We ran GW (G0W0@PBE) on tetragonal ordered Hf0.5Zr0.5O2 [P-4m2, no. 115] (+1.6% strain along the [110] axis, no transverse cell relaxation) and found that its computed E_gap is 5.70 eV. When AlBP2 [P-3m1] (at 1 GPa) is calculated with LDA, the computed E_gap is 0.00 eV. When tetragonal Ti2NbN3 [I4/mmm, no. 139] (+2.4% biaxial strain parallel to (001)) is calculated with PBE, the computed E_gap is 0.00 eV. When trigonal ordered W0.5Mo0.5S1.5Se0.5 [P3m1, no. 156] is calculated with GW (G0W0@PBE) (remark: doubtful), the computed E_gap is 1.38 eV. We ran r2SCAN on trigonal ordered Cd0.5Zn0.5S0.5Se0.5 [P3m1, no. 156] and found that its computed E_gap is 1.58 eV. Experimentally, Cd0.5Zn0.5S0.5Se0.5 (wurtzite, P63mc) has a band gap of 2.45 eV (film, 300 K, optical transmission). We ran HSE06@PBE on zinc-blende carborundum (-1% biaxial strain parallel to (001)) and found that its computed E_gap is 2.16 eV. Experiment gives unstrained SiC (β (cubic, diamond-type), F-43m) a band gap of 2.2 eV. We ran B3LYP on monoclinic SrPbZrTiO6 [Pm, no. 6] and found that its computed E_gap is 4.51 eV. When hexagonal Ta2W3N5 [P-6m2, no. 187] (+2.4% biaxial strain parallel to (0001)) is calculated with PBE, the computed E_gap is 0.00 eV.